DFT results

Calculations on triclinic Ga7As2P2Sb3 (P1, #1) with PET-OMAD-S (machine-learned potential) yield a bulk modulus of 60 GPa.
With DFT-PBE, we obtain for the neutral Vac_Ga defect in trigonal YScGaN3 (P3m1, #156) (biaxially strained by -3% in the (0001) plane, cell of 24 atoms) (remark: doubtful: the moment doesn't fit the electron count, so bands are partly filled on this k-mesh) a net magnetic moment of the simulation cell (spin only) of 0.802 μB and a maximum local spin moment of 0.115 μB.
With HSE03, we obtain for the Sn_Al defect (site 1 of 2) in rhombohedral ScInAl2O6 (R3, #146) (sublattice concentration 1/8) a calculated largest gap near E_F of 4.130 eV and a calculated electronic gap between occupied and empty levels of 0.000 eV.
Calculations on a neutral Al interstitial in InGaAl2O6 (R3) (40-atom cell) with DFT-PBEsol yield a maximum displacement of a host atom from its unrelaxed position of 0.940 angstrom.
Calculations on the Sn_Al defect in hexagonal In2GaAlO6 (P-6m2, #187) (sublattice concentration 1/4) with MACE-MPA-0+D3(BJ) (machine-learned potential) yield a ΔE_sub of 4.10 eV.
With HSE06@PBE, we obtain for the (11-20) surface of A-type Y2O3 (P-3m1) (3.7 Å film) a calculated minimum vertical band gap of 4.533 eV. Experiment gives bulk Y2O3 (Ia-3) an optical gap of 5.61 eV (polycrystal, Tauc analysis of the UV absorption edge).
Calculations on the (001) surface of TiGe2O6 (C2) (5.9 Å film) with hybrid DFT (HSE06) yield an ionisation energy of 8.96 eV.
Calculations on CdZn3O4 (Cm) with DFT-PBE yield an average distance from Cd to its 4 nearest neighbors of 2.191 angstrom.
With DFT (LDA), we obtain for the neutral Zr_Mo defect in hexagonal ZrMoSe4 (P-6m2, #187) (24-atom simulation cell, with respect to the elemental phases) (remark: doubtful: it includes the strain energy of another functional's geometry) a formation energy of -1.80 eV.
With HSE06@PBE, we obtain for the trigonal SrBiSbO6 (11-20) surface (P312, #149) (5.4 Å thick film) a conduction band minimum below the vacuum level of 4.94 eV.
With DFT-PBE, we obtain for Ru11Pt (Pmm2) a N(E) within ~0.4 eV of E_F of 0.908 states/eV per atom, a shear modulus (VRH average) of 177.7 GPa, a VRH-averaged elastic modulus E of 447.0 GPa and a ν_VRH of 0.258.
With hybrid DFT (HSE06), we obtain for the (11-20) surface of wurtzite MgTe (P63mc) (11.5 Å film) a calculated energy gap of 3.44 eV. Experimentally, bulk MgTe (β, wurtzite, P63mc) has a band gap of 3.49 eV (direct).
With DFT-PBE, we obtain for the trigonal Nb2CN (11-20) surface (P3m1, #156) (8.1 Å thick film) a work function φ of 3.89 eV.
Calculations on MgGeTi2O6 (R3) with MACE-MPA-0 (machine-learned potential) yield a volume per atom of 11.4 Å³/atom.
Calculations on SnGeSi2O8 (P1) with mBJ yield a calculated largest gap near E_F of 5.566 eV and a calculated electronic gap between occupied and empty levels of 5.566 eV.
With DFT-PBEsol, we obtain for the monoclinic TiGeO4 (001) surface (P21/c, #14) (7.4 Å thick film) an ionisation energy of 6.65 eV.
Calculations on LaRu2Al2B (P4/mmm) with optB88-vdW yield a N(E) within ~0.4 eV of E_F of 0.409 states/eV per atom.
Calculations on orthorhombic Ru2CoCu (Pmmm, #47) with SevenNet-l3i5 (machine-learned potential) yield an E_f of 0.29 eV atom⁻¹.
Calculations on the Au_Pt defect (site 1 of 2) in orthorhombic ordered W0.5Mo0.5Pt (Pmm2, #25) (x_Au = 6.25%) with DFT-PBEsol yield a N(E) within ~0.4 eV of E_F of 0.659 states/eV per atom.
Calculations on the monoclinic ordered Sc0.6Al0.4N (110) surface (C2/m, #12) (11.6 Å thick film) with DFT-PBE yield a conduction band minimum below the vacuum level of 3.95 eV.
Calculations on orthorhombic CoNi2Cu (Pmm2, #25) with SevenNet-0 (machine-learned potential) yield a bulk modulus of 191 GPa.
Calculations on the tetragonal BaCr2As2 (101) surface (I4/mmm, #139) (7.6 Å thick film) with DFT (LDA) (remark: not the ground state) yield a N(E) within ~0.2 eV of E_F of 0.762 states/eV per atom, a DOS spin polarization near E_F of -3.27 % and a maximum local spin moment of 3.337 μB.
Calculations on the β-Y2Si2O7 (110) surface (5.4 Å thick film) with HSE06@PBE yield a conduction band minimum below the vacuum level of 2.07 eV.
With rev-vdW-DF2, we obtain for the P_Sn defect in alpha-Sn (sublattice concentration 1/32) a N(E) within ~0.4 eV of E_F of 0.143 states/eV per atom.
Calculations on N substituting for S in Zr2CS MAX phase (P63/mmc) (1 in 8) with DFT (r2SCAN) yield a ΔE_sub of 1.70 eV.
Calculations on the trigonal SnSi5 (11-20) surface (P3m1, #156) (hydrogen-terminated film, 6.0 Å thick) with HSEsol yield a calculated energy gap of 2.07 eV.
Calculations on the trigonal ordered Hg0.5Zn0.5S (11-20) surface (P3m1, #156) (5.9 Å thick film) with HSE06@PBE yield a calculated minimum vertical band gap of 2.805 eV.
With DFT (r2SCAN), we obtain for the hexagonal ThCd2 (11-20) surface (P6/mmm, #191) (12.6 Å thick film) (remark: doubtful) a N(E) within ~0.2 eV of E_F of 0.963 states/eV per atom.
With HSE06+D3(BJ), we obtain for an isolated sheet of rhombohedral ordered AlSe0.5S0.5 (R3m, #160) (2 layers thick) (remark: doubtful) a conduction band minimum below the vacuum level of 3.83 eV.
With PW91, we obtain for the monoclinic ordered Hf0.5Zr0.5O2 (010) surface (P21/m, #11) (7.1 Å thick film) an ionisation energy of 5.86 eV.
With DFT-PBE, we obtain for Na3Ag2Cl5 (C2/m) a shortest interatomic distance d_min of 2.814 angstrom.
Calculations on Na8TeSeO10 (P1) with DFT-PBE yield a volume per atom of 12.5 Å³/atom.